DFT results

| crystal | space group | system | experiment | method | result |
|---|---|---|---|---|---|
| NbNBr | P2_1/m | spin-unpolarized | - | r2SCAN+rVV10 | calculated band gap 0.00 eV |
| BaNiRuAs2 | P4/nmm | - | - | r²SCAN | net moment 0.00 μB per atom |
| NdNi2Si2 | I4/mmm | - | volume = 15.47 Å³/atom (diffraction) | r²SCAN | volume 15.6 Å³ per atom |
| Cs2Tl5Br7 | R-3m | - | - | r2SCAN+rVV10 | energy of formation -1.26 eV per atom |
| Cs4Pb2Sn3 | P21 | - | - | r²SCAN | volume 49.1 Å³ per atom |
| Rb2SeCl6 | Fm-3m | - | - | r2SCAN+rVV10 | shear modulus 11 GPa; Young's modulus 27 GPa |
| Hf3Ni2Os3B2 | P2/m | - | - | r²SCAN | energy of formation -0.64 eV per atom |
| VCuSi2 | P4/nmm | - | - | r²SCAN | energy of formation -0.32 eV per atom |